{"compound": "cubic lithium palladium antimonide LiPd₂Sb(110) surface", "space_group": "Fm-3m, cubic", "system": "4.5 Å thick layer", "method": "DFT-PBE", "E_vac − EF [eV]": 3.9}
{"compound": "Si2CGe", "space_group": "P3m1", "system": "P substituting for C, 1 in 9", "method": "DFT-PBE", "lattice constant a [Å]": 3.595, "lattice parameter c [Å]": 5.976, "mean distance between the dopant and its 4 nearest neighbours [Å]": 2.408, "ΔV_atom/V_atom [%]": 3.506}
{"compound": "cubic Fe-Ru compound FeRu₃", "space_group": "Pm-3m, cubic", "method": "PET-OMat-S (machine-learned potential)", "polycrystalline shear modulus in the Voigt-Reuss-Hill approximation [GPa]": 162.2, "Hill Young's modulus EH [GPa]": 390.2, "ω_max(Γ) of the simulation cell [cm^-1]": 162.5, "mixing enthalpy (reference states: Ru and Fe, both in space group Fm-3m) [meV atom⁻¹]": 44.68, "polycrystalline Poisson's ratio ν (Hill average)": 0.203, "longitudinal sound speed in the polycrystalline material [km s⁻¹]": 6.172}
{"compound": "monoclinic Sc-Nb-Au-Ag compound Sc₂Nb₂AuAg(010) surface", "space_group": "Cm, monoclinic", "system": "4.5 Å thick layer", "method": "DFT-PBE", "E_vac − EF [eV]": 3.6}
{"compound": "alpha-zirconium monosilicide", "space_group": "Pnma, orthorhombic", "system": "Cᵢ⁰, 32-site supercell", "method": "DFT-PBE", "average DOS within approximately ±0.4 eV of the Fermi level [states/eV per atom]": 0.330}
{"compound": "Hf2CO", "space_group": "R-3m", "method": "LAK", "average DOS within approximately ±0.4 eV of the Fermi level [states/eV per atom]": 0.251}
{"compound": "trigonal W-Mo compound WMo₂(0001) surface", "space_group": "P-3m1, trigonal", "system": "13.6 Å thick layer", "method": "r2SCAN+rVV10", "remark": "doubtful: it includes the strain energy of another functional's geometry", "surface energy per unit area [J m-2]": 3.7}
{"compound": "galena (lead sulfide)", "space_group": "Fm-3m, cubic", "method": "PET-OMat-S (machine-learned potential)", "atomic volume [Å3/atom]": 27, "measured": "volume = 26.15 Å³/atom (diffraction)"}
{"compound": "trigonal Ti₃CN₂", "space_group": "P-3m1, trigonal", "system": "V_N⁰, 24-site supercell", "method": "DFT-r2SCAN", "average DOS within approximately ±0.4 eV of the Fermi level [states/eV per atom]": 0.358}
{"compound": "rhombohedral Ta-W compound TaW₃(0001) surface", "space_group": "R-3m, rhombohedral", "system": "5.6 Å thick layer", "method": "DFT (LDA)", "average DOS within approximately ±0.2 eV of the Fermi level [states/eV per atom]": 0.954}
{"compound": "AuLiGa", "space_group": "F-43m", "system": "(110) surface, 19.1 Å film", "method": "DFT-PBEsol", "mean nearest-neighbour (NN) spacing [Å]": 2.563, "film thickness measured between the outermost atomic centers [Å]": 17.54, "shortest nearest-neighbor distance [Å]": 2.480}
{"compound": "CuPt-ordered InP₀.₅As₀.₅(11-20) surface", "space_group": "R3m, rhombohedral", "system": "8.5 Å thick layer", "method": "PBE+D3(BJ)", "electron affinity [eV]": 4.0}
{"compound": "rhombohedral MgB₂TiO₆", "space_group": "R-3, rhombohedral", "method": "LAK", "computed largest spacing between adjacent energy levels near the Fermi level [eV]": 3.539, "computed E_gap (HOMO-LUMO) [eV]": 3.539}
{"compound": "zeta′-SnAu₅", "system": "Bi_Sn, on 1 of 4 sublattice sites", "method": "DFT-PBE", "remark": "doubtful", "substitution energy E_sub [eV]": 0.4}
{"compound": "Ge3H", "system": "sheet", "method": "MS2", "electron affinity [eV]": 3.9}
{"compound": "tetragonal lanthanum iron silicide LaFeSi", "space_group": "P4/nmm, tetragonal", "method": "DFT-PBEsol", "average DOS within approximately ±0.4 eV of the Fermi level [states/eV per atom]": 0.827}